HSE06@PBE gives Y2InN3 [P-3m1] (-1% uniaxial strain along [0001]) a calculated Eg of 1.76 eV.

GW (G0W0@LDA) gives zinc-blende GaAs a calculated Eg of 0.98 eV. Experimentally, GaAs (F-43m) has a band gap of 1.42 eV (sphalerite, 298 K).

PBE predicts that willemite-II Si3N4 (uniaxial strain ∥ [001]: +2.4%, transverse dimensions constant) has a σ_uniaxial (tensile > 0) of 8.713 GPa.

SevenNet-l3i5 (machine-learned potential) gives MoTaCSi [R3m] a ΔHf of -0.36 eV atom⁻¹.

PBEsol+D3 predicts that MgCd2Zn3O6 [C222] ((010) biaxial strain, ε∥ = +1%, ε⊥ = 0) has a conduction-band effective mass of 0.12 m₀.

rigid-ion Morse (force field) gives Ba4Zr3SnO12 [P4/mmm] (remark: without LO-TO splitting) an ω_max(Γ) of 829 cm⁻¹.

GW (G0W0@PBE) gives YScAlN3 [P3m1] a calculated lowest direct bandgap of 2.368 eV.

PBE gives YNb [Cm] (-3% uniaxial strain along [100]) a maximum distance from Nb to its first-shell neighbors of 3.365 Å and an average transverse strain of 1.325 %.

PBE gives Ru5Cu2Al7 [P4/mmm] (biaxially strained by +2.4% in the (001) plane) (remark: doubtful: the average over energy may be far from the value at the Fermi level itself, and can even change the other way) an average DOS within approximately ±0.4 eV of the Fermi level of 0.475 states/eV per atom.

PBE0 predicts that K2BaSi4 [Ima2] (uniaxial [010] strain of +2.4%) has a calculated lowest direct bandgap of 2.465 eV.

Tersoff (force field) predicts that GeSi4 [R-3m] (uniaxial [1-100] strain of +0.75%) has a volume per atom of 20.6 Å³ per atom.

r2SCAN gives In2GaAlAs3P [Cm] (biaxially strained by +2.4% in the (001) plane) a mh* (harmonic average over directions) of 0.150 m₀.

PBE+D3 gives 6H-SiC [P63mc] (started as P63mc) a C33 of 551.6 GPa, a C44 of 167.5 GPa, an energy relative to wurtzite of -4.77 meV atom⁻¹, a Poisson's ratio νH in the Hill approximation of 0.157, a Vickers hardness (empirical model) of 29.39 GPa and a polycrystalline longitudinal elastic wave velocity vl of 12.20 km/s. Measurements on it find a C33 of 564 GPa (6H, 70 to 300 K), a C44 of 168 GPa (6H, single crystal, 298 K, mixed polytype specimen, predominantly 6H), a Poisson's ratio of 0.17 (6H), a Vickers hardness of 25 GPa (6H, approximate value, substrate in annealed joint) and a longitudinal speed of sound of 13300 m/s (6H, 300 K, ultrasonic resonance).

MACE-MPA-0 (machine-learned potential) predicts that MnZnSe2 [Cm] has a ΔHf of -0.57 eV atom⁻¹.

GW (G0W0@PBE) gives SiGe [P-6m2] (biaxially strained by -1.5% in the (10-10) plane) a calculated Eg of 0.64 eV. In experiments on Si0.5Ge0.5 (alloy, amorphous), the optical gap is 1.43 eV (film, hydrogenated a-Si,Ge:H, about 50 at.% Ge, magnetron sputtered, Tauc plot).

PBEsol predicts that InGaN2 [P3m1] has a minimum optical phonon frequency ω_min at the Γ point (imaginary modes negative) of 104.9 cm⁻¹.

MACE-MPA-0 (machine-learned potential) gives Si3Ge3N8 [R3] (uniaxial [0001] strain of +1.5%) a volume per atom of 10.8 Å³ per atom.

PBE gives Hf3ZrO8 [P-4m2] (biaxially strained by +2% in the (110) plane) a unit-cell parameter a of 3.619 Å, a unit cell dimension c of 10.69 Å, a crystallographic density Dx of 8.952 g/cm³, an average nearest-neighbor distance of 2.066 Å, a shortest Zr nearest-neighbour distance of 2.074 Å and a maximum distance from Zr to its first-shell neighbors of 2.074 Å.

PBEsol predicts that W2CuAl5 [P4/mmm] (biaxially strained by +1.6% in the (110) plane) (remark: doubtful) has an average DOS within approximately ±0.2 eV of the Fermi level of 0.131 states/eV per atom.

r2SCAN gives Ga2AlN3 [Immm] (uniaxial [001] strain of -1%) a unit-cell parameter a of 2.941 Å, a unit-cell edge length b of 4.187 Å, a unit cell dimension c of 8.752 Å, a crystallographic density Dx of 6.424 g/cm³, an average nearest-neighbor distance of 2.054 Å and a shortest N nearest-neighbour distance of 2.035 Å.

PET-MAD-S 1.6+D3(BJ) (machine-learned potential) predicts that In3Ga3N4Sb2 [Cm] has a minimum optical phonon frequency ω_min at the Γ point (imaginary modes negative) of 54.88 cm⁻¹.

LDA predicts that Ni3In2Sb2 [C2/m] has a calculated Eg of 0.00 eV.

LAK gives Ti4AlSi3 [Pm] (biaxially strained by -2.4% in the (010) plane) a calculated Eg of 0.00 eV.

MACE-MPA-0+D3(BJ) (machine-learned potential) gives TlSbO2 [P4mm] a volume per atom of 19.7 Å³ per atom.

optB88-vdW gives InBN2 [R3m] (at p = 5 GPa) a volume per atom of 10.4 Å³ per atom.

r2SCAN gives MnTe [P63/mmc] (remark: doubtful: the gap is so narrow that the bands may be crossed or inverted) a calculated Eg of 0.14 eV. Experimentally, it has a band gap of 1.3 eV (roughly, an indirect gap, at liquid-helium temperature, on a bulk sample).

r2SCAN gives NbMo [Cmmm] an average DOS within approximately ±0.2 eV of the Fermi level of 0.602 states/eV per atom and a mean carrier speed at the Fermi energy of 7.721 10⁵ m/s.

EAM (force field) predicts that Fe3Co2Ni [P-3m1] (biaxially strained by +1.5% in the (0001) plane) has a volume per atom of 11.7 Å³ per atom.

PBEsol predicts that PtNiCo2 [C2/m] has an average distance from the Co site to its 12 nearest neighbors of 2.552 Å.

HSE06 gives CrMnO4 [Cmmm] (uniaxial [100] strain of -2.25%) a largest atomic spin magnetic moment of 2.493 μ_B.

PW91 gives Ga2AlAs3 [Cm] (uniaxial strain ∥ [100]: -1.5%, transverse dimensions constant) a mh* (harmonic average over directions) of 0.106 m₀.

PBE gives Ba2Si [Pnma] a volume per atom of 39.1 Å³ per atom.